Computed values

| compound | space group | system | functional | remark | result | observed |
|---|---|---|---|---|---|---|
| CdMnZnS3 | Imm2, no. 44 | under biaxial strain of +1.5% in the (001) plane, other dimensions fixed | PET-OMat-S+D3(BJ) (machine-learned potential) | - | total energy per atom referenced to zero strain 3.991 meV atom⁻¹; average in-plane normal stress (+ tensile, − compressive) 1.903 GPa | - |
| Ge4S7Se | R3m | - | SevenNet-l3i5 (machine-learned potential) | - | K0 45 GPa | - |
| ZrCrN2 | P4/mmm, no. 123 | - | MACE-MPA-0 (machine-learned potential) | - | C44 72.83 GPa; Poisson's ratio (Hill) 0.299; polycrystalline longitudinal elastic wave velocity vl 7.291 km/s; aggregate shear-wave velocity VS 3.901 km/s; elastic Debye temperature θD 588.0 K | - |
| pyrochlore Y2Hf2O7 | Fd-3m | +1% uniaxial strain along [001] | r2SCAN | - | theoretical density 7.522 g/cm³; average nearest-neighbor distance ⟨dNN⟩ 2.116 angstrom; minimum first-shell distance around O 2.059 angstrom; longest center-to-vertex distance in the O coordination polyhedron 2.263 angstrom; average transverse strain -0.249 % | - |
| Li2AgCl3 | Immm | - | PW91 | - | me* 0.44 m0 | - |
| Ta2Mo3C5 | P-6m2, no. 187 | - | SevenNet-l3i5 (machine-learned potential) | - | lowest q = 0 optical phonon frequency ν_opt (minus sign if imaginary) 70.66 cm⁻¹ | - |
| alpha-Zr | P63/mmc | -2.4% biaxial strain in the (0001) plane | LDA | - | mean atomic volume 21.3 Å^3/atom | unstrained Zr (P63/mmc): volume = 23.28 Å³/atom (diffraction) |
| NiAgCu2 | P21/m, no. 11 | (010) biaxial strain, ε = -3% | EAM (force field) | - | total energy per atom referenced to zero strain 12.22 meV atom⁻¹; average in-plane normal stress (+ tensile, − compressive) -4.762 GPa | - |
| ordered Ga0.75Al0.25N | P-43m, no. 215 | uniaxially strained by +1% along [111], zero transverse strain | optB88-vdW | - | calculated minimum direct band gap 2.299 eV | Ga0.75Al0.25N (alloy, P63mc): band gap = 3.95 eV (film, 106 nm, 300 K, spectroscopic ellipsometry) |
| MnAu | Pm-3m | - | LDA | - | density of states within about 0.4 eV of the Fermi energy 0.677 states/eV per atom; maximum site-projected spin moment 3.479 μB | MnAu (phase not stated): ordered moment = 4.6 μB (for Mn, neutron diffraction) |
| BaAl2HfO6 | P4/mmm, no. 123 | - | r2SCAN | - | calculated band-gap energy 2.50 eV | - |
| Mg2AsI | R3m, no. 160 | (0001) biaxial strain, ε = -1.5% | LDA | without LO-TO splitting | maximum zone-center phonon frequency (no LO-TO splitting) 354 cm⁻¹ | - |
| TiSi3O8 | R-3m | R-3m order with 50% unlike pairs | PBEsol | - | relative energy vs. the R3m ordering with 50% heteroatomic pairs 0.256 meV atom⁻¹ | - |
| β-MoB | Cmcm | - | WC | - | calculated band-gap energy 0.00 eV | band gap = 0 eV (β, metallic, no gap) |
| FeZn | Pm-3m | - | optB88-vdW | doubtful: the cell is unstable against strain in DFT | C11 86.90 GPa; C12 182.5 GPa; C44 124.9 GPa | - |
| CoPdSi2 | P4mm, no. 99 | - | PBE | - | mean atomic volume 12.9 Å^3/atom | - |